Calculations on WC-type MoN in P-6m2 (-1% biaxial strain in the (10-10) plane) with DFT-PBE yield an average volume per atom of 10.1 Å3/atom. Measurements on unstrained MoN (P63mc) find a volume of 10.01 Å³/atom (diffraction).